Calculated properties

r2SCANh gives Cu2CdO4 in I41/a (remark: without LO-TO splitting) a top zone-centre optical mode of 710 cm⁻¹.
PBE0 predicts that monoclinic Sr2Na3SbO6 in C2/m (remark: without LO-TO splitting) has a top zone-centre optical mode of 585 cm⁻¹.
HSEsol predicts that cubic Sn2K2O3 (remark: without LO-TO splitting) has a top zone-centre optical mode of 677 cm⁻¹.
r²SCAN gives Rb2WO4 in C2/m (remark: without LO-TO splitting) a top zone-centre optical mode of 938 cm⁻¹.
r2SCANh gives rhombohedral BiYO3 in R3c (remark: without LO-TO splitting) a top zone-centre optical mode of 625 cm⁻¹.
r²SCAN predicts that wurtzite ZnO in P63mc (remark: without LO-TO splitting) has a top zone-centre optical mode of 544 cm⁻¹. In experiments on ZnO (P63mc), the highest zone-centre phonon is 551.7 cm⁻¹ (single crystal, 10 K, inelastic neutron scattering).
r2SCANh gives BaBi2O6 in P-31m (remark: without LO-TO splitting) a top zone-centre optical mode of 591 cm⁻¹.
PBE0 gives tetragonal Cu2SrO2 in I41/amd (remark: without LO-TO splitting) a top zone-centre optical mode of 606 cm⁻¹.
r2SCAN+rVV10 predicts that orthorhombic TiY2O5 (remark: without LO-TO splitting) has a top zone-centre optical mode of 865 cm⁻¹.
r2SCANh gives tetragonal AlCuGeSe4 in I-4 (remark: without LO-TO splitting) a top zone-centre optical mode of 366 cm⁻¹.
HSEsol gives In2AlN3 in Cmc21 (remark: without LO-TO splitting) a top zone-centre optical mode of 709 cm⁻¹.
HSE06 predicts that monoclinic Nb2Mg4O9 in P21/c (remark: without LO-TO splitting) has a top zone-centre optical mode of 836 cm⁻¹.
r2SCAN0 predicts that tetragonal GaSiO3 in I41/a (remark: without LO-TO splitting) has a top zone-centre optical mode of 1203 cm⁻¹.
r2SCANh predicts that monoclinic GaCaLiN2 in P21/c (remark: without LO-TO splitting) has a top zone-centre optical mode of 644 cm⁻¹.
r2SCAN+U predicts that BiCoO(AsO4) in P-1 (remark: without LO-TO splitting) has a top zone-centre optical mode of 832 cm⁻¹.
HSE06 gives Na2ZnSi3O8 in P21 (remark: without LO-TO splitting) a top zone-centre optical mode of 1101 cm⁻¹.
r2SCAN+U predicts that Cr3MoO6 in R3 (remark: without LO-TO splitting) has a top zone-centre optical mode of 662 cm⁻¹.
r²SCAN gives orthorhombic strontium pyroantimonate in Imma (remark: without LO-TO splitting) a top zone-centre optical mode of 776 cm⁻¹.
r2SCAN+U gives triclinic Mo3Ca2O8 in P-1 (remark: without LO-TO splitting) a top zone-centre optical mode of 663 cm⁻¹.
HSE06 gives Zn2Sc2O5 in R3m (remark: without LO-TO splitting) a top zone-centre optical mode of 686 cm⁻¹.
r2SCANh gives rock-salt SrO in Fm-3m (remark: without LO-TO splitting) a top zone-centre optical mode of 218 cm⁻¹. Experiment gives it a highest zone-centre phonon of 224 cm⁻¹.
r2SCAN+U gives βII-lithium zinc orthosilicate (remark: without LO-TO splitting) a top zone-centre optical mode of 926 cm⁻¹.
r²SCAN predicts that orthorhombic Lu2BaO4 in Pnma (remark: without LO-TO splitting) has a top zone-centre optical mode of 576 cm⁻¹.
r²SCAN gives tetragonal Zr3SiO8 in I-42m (remark: without LO-TO splitting) a top zone-centre optical mode of 847 cm⁻¹.
r²SCAN predicts that trigonal CsRb2HoP2O8 in P-3m1 (remark: without LO-TO splitting) has a top zone-centre optical mode of 1142 cm⁻¹.
r2SCAN+U predicts that orthorhombic V2CoZn2O8 in Cmce (remark: without LO-TO splitting) has a top zone-centre optical mode of 890 cm⁻¹.
r²SCAN gives c-boron nitride (remark: without LO-TO splitting) a top zone-centre optical mode of 1044 cm⁻¹. When it is measured, the highest zone-centre phonon is 1055 cm⁻¹ (zinc blende, UV Raman).
r2SCAN+U gives monoclinic VSbO5 in C2/c (remark: without LO-TO splitting) a top zone-centre optical mode of 966 cm⁻¹.
r²SCAN gives Mg2HgF6 in P-31m (remark: without LO-TO splitting) a top zone-centre optical mode of 473 cm⁻¹.
HSE06 gives monoclinic Mo2Sr3O9 in C2/c (remark: without LO-TO splitting) a top zone-centre optical mode of 898 cm⁻¹.
r²SCAN predicts that monoclinic yttrium dititanate in P21/c (remark: without LO-TO splitting) has a top zone-centre optical mode of 933 cm⁻¹.
HSE06 predicts that monoclinic CoNi4O8 in C2/m (remark: without LO-TO splitting) has a top zone-centre optical mode of 697 cm⁻¹.